Computed values

compound, space group, case, method, remark, result, experiment
BaLu2O6Sr2, I4/mmm, -, DFT-PBEsol, -, me* 1.13 m0, -
C3Nb2Ta2Ti2, C2/m, -, optB88-vdW, -, D(E) averaged from about 0.2 eV below to about 0.2 eV above EF 0.591 states/eV per atom, -
Mn4Ni5, I4/mmm, -, LDA (VWN), not the ground state, net magnetization 1.54 μB/atom, -
Au3InNi, I4mm, -, DFT (LDA), -, D(E) averaged from about 0.2 eV below to about 0.2 eV above EF 0.571 states/eV per atom, -
MnO6SrW, P312, -, DFT-r2SCAN, -, maximum site-projected spin moment 2.645 μ_B; orbital part of the moment on the most strongly magnetic element -0.019 μ_B, -
Na2TiF6, P-31m, -, PET-MAD-S 1.6 (machine-learned potential), -, ΔHf -3.48 eV atom⁻¹, -
Pt4Ag3Sn, I4/mmm, -, MACE-MPA-0 (machine-learned potential), without LO-TO splitting, ω_max(Γ) 168 1/cm, -
CSi4, Imm2, -, DFT-PBEsol, -, D(E) averaged from about 0.2 eV below to about 0.2 eV above EF 0.069 states/eV per atom, -
K4CuCl5, R3m, -, DFT-HSE06, -, "D_calc 1.738 g cm⁻³; mean distance to the closest neighbouring atom 2.821 angstrom; unit-cell parameter a 4.667 angstrom; c-axis lattice parameter 60.37 angstrom; ⟨dNN⟩ (K site, 4-fold coordination) 2.996 angstrom", -
As7BGa6, R3m, -, PBEsol+D3(BJ), doubtful: it includes the strain energy of another functional's geometry, ΔHf -0.16 eV atom⁻¹, -
Ag7Ga2, P-3m1, +1% uniaxial strain along [0001], DFT-r2SCAN, -, average strain perpendicular to the loading direction -0.316 %, -
Cd2PbSe4Zn, P1, "P1 chemical order, 58% hetero-pairs", DFT-HSE06, -, ΔHf -0.66 eV atom⁻¹, -
Al4CuNiRh2, Amm2, 20 GPa, DFT-r2SCAN, -, unit-cell parameter a 4.082 angstrom; cell length b 5.576 angstrom; c-axis lattice parameter 8.249 angstrom; D_calc 7.710 g cm⁻³; mean distance to the closest neighbouring atom 2.457 angstrom; shortest bond length from Cu to its first coordination sphere 2.457 angstrom, -
VRu2Ga, Pm-3m, -, PET-MAD-S 1.6 (machine-learned potential), -, transverse elastic wave velocity in the polycrystal 3.205 km s⁻¹; Debye temperature from elastic constants 447.6 K, -
Co2Ta, Fd-3m, 6 GPa, DFT-PBEsol, -, atomic volume 12.0 Å^3/atom, Co2Ta (Fd-3m) at ambient pressure: volume 12.59 Å³/atom (diffraction)
BiF6In, P3, -, DFT-r2SCAN, -, D_calc 5.516 g cm⁻³; mean distance to the closest neighbouring atom 2.129 angstrom; unit-cell parameter a 5.414 angstrom; c-axis lattice parameter 15.57 angstrom, -